Calculated properties

PS in C2/c, at p = 4 GPa by HSE06+D3 → a 9.189 Å, unit-cell edge length b 8.459 Å, lattice constant c 8.254 Å, ρ 2.690 g/cm³, mean NN distance 2.086 Å, shortest bond length from P to its first coordination sphere 2.081 Å [experimental value: PS (α, C2/c) at ambient pressure: density 2.22 g/cm³; PS (C2/c): a = 9.771, b = 9.047, c = 8.746 Å (X-ray diffraction, on the paper's own axes)]
famatinite-type Cu3AsSe4, under uniaxial strain of +1.6% in the [001] direction by r²SCAN → a 5.532 Å, lattice constant c 11.23 Å, ρ 5.618 g/cm³, mean NN distance 2.396 Å, shortest bond length from Cu to its first coordination sphere 2.384 Å, longest Cu–X distance (X = first-shell neighbor) 2.404 Å [experimental value: unstrained Cu3AsSe4 (I-42m): density 5.61 g/cm³; unstrained Cu3AsSe4 (tetragonal, sphalerite-like, I-42m): a = 5.57, c = 10.957 Å]
Ca4Cd4SiGe3 in I4mm by r²SCAN → a 6.214 Å, lattice constant c 14.66 Å, ρ 5.022 g/cm³, mean NN distance 2.904 Å
SrPbHf2O6 in Imm2, under uniaxial strain of +1% in the [001] direction by r²SCAN → a 5.787 Å, unit-cell edge length b 8.124 Å, lattice constant c 5.898 Å, ρ 8.957 g/cm³, mean NN distance 2.171 Å, shortest bond length from Pb to its first coordination sphere 2.583 Å
KNaCdSnS4 in I-4 by HSE06 → a 6.952 Å, lattice constant c 9.078 Å, ρ 3.190 g/cm³, mean NN distance 2.565 Å
MnFe2Al3 in P4/mmm by PBEsol → a 2.849 Å, lattice constant c 8.755 Å, ρ 5.784 g/cm³, mean NN distance 2.463 Å, shortest bond length from Mn to its first coordination sphere 2.562 Å, longest Mn–X distance (X = first-shell neighbor) 2.953 Å
Sc2Te3 in C2/c, at p = 6 GPa by r²SCAN → a 6.923 Å, unit-cell edge length b 12.01 Å, lattice constant c 6.892 Å, ρ 5.807 g/cm³, mean NN distance 2.828 Å, shortest bond length from Te to its first coordination sphere 2.818 Å [experimental value: Sc2Te3 (hexagonal) at ambient pressure: density 5.29 g/cm³ (298 K)]
ordered Ta0.5Nb0.5As2 in Cm, under uniaxial strain of -3% in the [001] direction by r²SCAN → a 9.358 Å, unit-cell edge length b 3.442 Å, lattice constant c 7.584 Å, ρ 8.902 g/cm³, mean NN distance 2.590 Å, shortest bond length from Ta to its first coordination sphere 2.626 Å
VFe2Si in Fm-3m, at p = 7.5 GPa by r²SCAN → a 5.533 Å, ρ 7.478 g/cm³, mean NN distance 2.396 Å, avg. NN distance at the Fe site (8 neighbors) 2.396 Å [experimental value: VFe2Si (L2_1, Fm-3m) at ambient pressure: a = 5.675 Å]
B2S2O9 in C2 by r2SCAN+D3(BJ) → a 7.772 Å, unit-cell edge length b 4.162 Å, ρ 2.772 g/cm³, mean NN distance 1.443 Å, interaxial angle β in the conventional cell 94.95 deg [experimental value: a = 7.76, b = 4.166, c = 8.613 Å (quoted from Logemann and Wickleder, on the paper's own axes)]
rock-salt CsF by r²SCAN → a 6.014 Å, ρ 4.638 g/cm³, mean NN distance 3.007 Å, shortest bond length from F to its first coordination sphere 3.007 Å, longest F–X distance (X = first-shell neighbor) 3.007 Å [experimental value: a = 6.03 Å (rock-salt), density 4.64 g/cm³ (single crystal)]
NiCu2Sn4 in C2/m by r²SCAN → a 12.38 Å, unit-cell edge length b 4.142 Å, lattice constant c 5.364 Å, ρ 8.275 g/cm³, mean NN distance 2.587 Å, interaxial angle β in the conventional cell 105.4 deg